formula	space group	system	method	remark	formation energy [eV/atom]	expt.
orthorhombic Ti₂MoWCN	Imm2, no. 44	1/1 superlattice	AM05	doubtful: it includes the strain energy of another functional's geometry	-0.6	-
CsNaAu2	P4/mmm	-	LDA	-	-0.2	-
orthorhombic Ti₂Cr₂CN₃	Cmmm, no. 65	1/1 superlattice	revTPSS	doubtful: it includes the strain energy of another functional's geometry	-1.0	-
rock-salt AlP	Fm-3m	-	PET-OMAD-S (machine-learned potential)	-	-0.4	AlP (zincblende, F-43m): formation enthalpy -164.4 kJ/mol (298.15 K)
L10 PtFe	P4/mmm, no. 123	-	RPBE	doubtful: it includes the strain energy of another functional's geometry	-0.2	formation enthalpy -45.9 kJ/mol, or -0.238 eV per atom (give or take 0.02)
tetragonal KLaSn₂O₆	P4/mmm, no. 123	-	PBEsol	-	-2.2	-
ZrSnSe2S2	Pm	3 + 3 superlattice	PBE+D3(BJ)	-	-0.9	-
FeI₂	-	atomically thin sheet	rev-vdW-DF2	-	-0.3	-
monoclinic ordered CoNiSi₁.₅Ge₀.₅	Pm, no. 6	1/1 superlattice	SevenNet-l3i5 (machine-learned potential)	-	-0.5	-
tetragonal ordered Al₀.₅In₀.₅B₂P₂As	P-4m2, no. 115	2/2 superlattice	SevenNet-0 (machine-learned potential)	-	-0.1	-
trigonal Cd₂AsCl	P3m1, no. 156	-	r²SCAN	doubtful: it includes the strain energy of another functional's geometry	-0.5	-
monoclinic ordered W₀.₅Mo₀.₅PAs	Cm, no. 8	-	PBEsol	-	-0.3	-
hexagonal Ta₄NbVN₆	P-6, no. 174	1/1 superlattice	PBEsol	-	-1.3	-
monoclinic ordered ZnTe₀.₂₅Se₀.₂₅S₀.₅	Cm, no. 8	1/1 superlattice	PBEsol	-	-0.6	-
rhombohedral Sr₂N	R-3m, no. 166	-	r²SCAN	-	-0.7	-
trigonal Pd₃CoSeSTe₂	P3m1, no. 156	1/1 superlattice	PET-OMat-S (machine-learned potential)	-	-0.2	-
monoclinic TiMoSSe₂Te	Pm, no. 6	2/2 superlattice	r2SCAN+D3(BJ)	-	-0.9	-
hexagonal CsCaCl₃	P6₃/mmc, no. 194	-	PET-OMAD-S+D3(BJ) (machine-learned potential)	-	-2.4	-
orthorhombic AgAlSeS	I2₁2₁2₁, no. 24	1/1 superlattice	PBEsol	-	-0.7	-
tetragonal Cs₂HgPbF₆	P4/mmm, no. 123	2/2 superlattice	SevenNet-l3i5 (machine-learned potential)	-	-2.3	-
monoclinic ordered Sn₀.₂₅Ge₀.₇₅Se₀.₅S₀.₅	Pm, no. 6	-	LDA	doubtful: it includes the strain energy of another functional's geometry	-0.3	-
monoclinic YGaSc₄N₆	P2/m, no. 10	1/1 superlattice	PBE	-	-1.5	-
rhombohedral ordered MoTe₀.₅S₀.₅Se	R3m, no. 160	1/1 superlattice	LDA	doubtful: it includes the strain energy of another functional's geometry	-0.7	-
trigonal ordered CdTe₀.₂₅S₀.₂₅Se₀.₅	P3m1, no. 156	1/1 superlattice	r2SCAN+rVV10	doubtful: it includes the strain energy of another functional's geometry	-0.7	-
YScO3	P63/mmc	-	PBEsol	doubtful: it includes the strain energy of another functional's geometry	-3.7	-
NaAgO	P4/nmm	1 + 1 superlattice	PBE	doubtful: it includes the strain energy of another functional's geometry	-0.5	-
SrPd2AsP	I4mm	-	r²SCAN	doubtful: it includes the strain energy of another functional's geometry	-0.9	-
Mg3In3Ge2	Pm	-	PBEsol	doubtful: it includes the strain energy of another functional's geometry	-0.1	-
monoclinic CaCdCl₄	C2/m, no. 12	-	revPBE+D3(BJ)	doubtful: it includes the strain energy of another functional's geometry	-1.9	-
orthorhombic ordered In₀.₅Al₀.₅Sb₀.₂₅As₀.₅P₀.₂₅	Pmm2, no. 25	1/1 superlattice	PBE	-	-0.3	-
Cd2ZnSeSTe	Pmm2	1 + 1 superlattice	SevenNet-0 (machine-learned potential)	-	-0.6	-
orthorhombic HfMgZn₄	Pmma, no. 51	2/2 superlattice	vdW-DF2	doubtful: it includes the strain energy of another functional's geometry	-0.2	-